Simulation summary

Cs1 F3 Sn1 in Pm-3m, no. 221 was studied in PBEsol, where its E_form equals -2.45 eV/atom.
CdTe in P6222 was studied in PBEsol (remark: doubtful), where its c equals 10.27 Å.
In2AlPAs2 in Imm2 (+3% shear strain between [010] and [001]) was studied in HSE06@PBE, where its calculated bandgap equals 1.23 eV.
As measured, SiC (F-43m) has a formation enthalpy of -73.19 kJ/mol (298.15 K). SiC in Cm was studied in r²SCAN, where its E_form equals 0.47 eV/atom.